First-principles data

B1 BaO, under biaxial strain of +0.5% in the (001) plane
functional: r²SCAN
V/N: 21.4 Å³ per atom

Ta5Pd2 intermetallic (space group I4/mmm, no. 139), under biaxial strain of +0.8% in the (001) plane
functional: GGA-PBEsol
V/N: 16.9 Å³ per atom

PtGaGe (platinum gallium germanide) (space group F-43m, no. 216)
functional: HSE
V/N: 17.7 Å³ per atom

TaO (tantalum oxide) (space group R-3m, no. 166)
functional: SOGGA
V/N: 10.8 Å³ per atom
expt.: TaO (Fm-3m): volume = 10.81 Å³/atom (diffraction)

PtCuAgSb (space group F-43m)
functional: HISS+SOC
V/N: 16.8 Å³ per atom

WGeSi (space group Cmmm)
functional: r²SCAN
V/N: 14.2 Å³ per atom

h-MgO, under biaxial strain of +1.5% in the (11-20) plane
functional: HSE
V/N: 11.1 Å³ per atom
expt.: unstrained MgO (Fm-3m): volume = 9.44 Å³/atom (diffraction)

In4PAs3 (space group C2/m)
functional: HSE
V/N: 22.3 Å³ per atom

V4CN3 (space group Pmm2, no. 25)
functional: GGA-PBEsol
V/N: 8.5 Å³ per atom

B8 AlP, at a pressure of 8 GPa
functional: MACE-MPA-0 (machine-learned potential)
V/N: 15.1 Å³ per atom

CrB-type NbB, under biaxial strain of +4.5% in the (010) plane
functional: optB86b-vdW
V/N: 12.3 Å³ per atom
expt.: unstrained NbB (Cmcm): volume = 11.39 Å³/atom (diffraction)

rock-salt RaSe (space group Fm-3m)
functional: GGA-PBEsol
V/N: 38.4 Å³ per atom